Simulation summary

SevenNet-l3i5 (machine-learned potential) run on CuCd₂GaS₄ in Cm, Zn_Ga, substituted fraction x = 1/4 finished: substitution energy = -0.01 eV
hybrid DFT (HSE06) run on BaGaF₅ in C2/c finished: formation energy = -3.35 eV/atom
DFT (PBEsol) run on Li₂PbF₆ (lithium hexafluoroplumbate(IV)) in P3̄1m, (112̄0) surface plane, 7.6 Å thin film finished: mean distance to the nearest neighbour = 1.935 Å, distance between the film's outermost nuclei = 6.837 Å, shortest distance between two atoms = 1.703 Å
hybrid DFT (HSE06) run on AuAl (1 0 1) surface in I4/mcm, 10.5 Å thin film finished: work function = 4.09 eV
DFT (PBEsol) run on GdTaO₄ (gadolinium orthotantalate) in P2/c finished: lattice constant a = 5.149 Å, lattice constant b = 5.474 Å, lattice constant c = 5.331 Å, β of the conventional cell = 96.95 ° [experiment: a = 5.17 Å (on the paper's own axes)]
vdW-DF2 run on CaCu₂Al₂ in I4/mmm, neutral V_Cu (4-fold site), supercell size: 30 atoms, reference: pure elements (remark: doubtful: it includes the strain energy of another functional's geometry) finished: formation energy = 0.28 eV
hybrid DFT (HSE06) run on ordered Cu₂Zn₀.₅Cd₀.₅SnS₄ in C2 finished: mean distance from Zn to its 4 nearest neighbours = 2.372 Å, mean distance from Cd to its 4 nearest neighbours = 2.519 Å
SCAN+rVV10 run on Cd₅ZnS₅Te in P3m1, In_Cd (site 1 of 5), substituted fraction x = 1/20 (remark: doubtful: it includes the strain energy of another functional's geometry) finished: substitution energy = 1.00 eV
WC run on MgSc₂Hf (1 1 0) surface in P4/mmm, 6.8 Å thin film finished: work function = 2.75 eV
MACE-MPA-0 (machine-learned potential) run on NbWPtAl₃ in R3m finished: shear modulus (Hill average) = 72.74 GPa, Young's modulus (Hill average) = 194.1 GPa, energy of mixing from W2PtAl3 and Nb2PtAl3 in the R-3m structure = 6.649 meV/atom, Poisson's ratio (Hill average) = 0.334, longitudinal speed of sound in a polycrystal = 5.338 km/s, transverse speed of sound in a polycrystal = 2.665 km/s
DFT (r2SCAN) run on ZrPd₆Zn in P4/mmm, neutral V_Zr, simulation box of 32 atoms finished: mean outward shift of the defect site's first shell of neighbours = -0.017 Å, largest shift of a host atom = 0.057 Å
MS1 run on RbBeI₃ in C2/m (remark: doubtful) finished: hole mass (harmonic mean over directions) = 1.801 m_e
SCAN run on Sc₄SnSbTe₂ in P2/m finished: density of states within about 0.4 eV of the Fermi level = 0.363 states/eV per atom
PET-OMAD-S (machine-learned potential) run on Ta₄MoC₄ in I4/m finished: shear modulus (Hill average) = 149.0 GPa, Young's modulus (Hill average) = 378.4 GPa, elastic constant C11 = 485.6 GPa, elastic constant C12 = 201.7 GPa, elastic constant C13 = 113.8 GPa, elastic constant C33 = 638.7 GPa
MACE-MPA-0 (machine-learned potential) run on HfGe₂Si₃N₈ in R3̄m, Sn_Si, substituted fraction x = 1/6 finished: substitution energy = 3.27 eV
DFT (r2SCAN) run on BaBi2O6 in P-31m, (11-20) surface, 8.4 Å film finished: ionization potential = 7.21 eV
HISS run on Au₈Ag₃ (1 0 0) surface in C2/m, 8.8 Å thin film (remark: doubtful: it includes the strain energy of another functional's geometry) finished: surface energy = 1.08 J/m2
hybrid DFT (HSE06) run on Rh₃Pt₇ (1 0 0) surface in C2/m, 13.7 Å thin film (remark: doubtful: it includes the strain energy of another functional's geometry) finished: surface energy = 2.08 J/m2
vdW-DF-cx run on HfTiVSe₆ in Cm, nanosheet, 2-layer finished: theoretical band gap = 0.00 eV
SevenNet-l3i5 (machine-learned potential) run on CaMnF₆ (0 1 0) surface in C2/m, 5.7 Å thin film finished: surface energy = 0.48 J/m2
DFT (PBEsol) run on TiFeSi (0 1 0) surface in Pnma, 3.9 Å thin film finished: work function = 4.45 eV
DFT (PBEsol) run on CdS (cadmium monosulfide) in Cmc2₁ finished: volume = 24.8 Å³/atom [experiment: CdS (F-43m): volume 24.81 Å³/atom (diffraction)]
HSE06+SOC run on NbMo₂Se₆, neutral Nb_Mo (site 2 of 2) in a sheet, simulation box of 27 atoms (remark: doubtful) finished: ionization potential = 5.74 eV
DFT (r2SCAN) run on Sr3Ca4 in I4/mmm finished: density of states within about 0.2 eV of the Fermi level = 1.379 states/eV per atom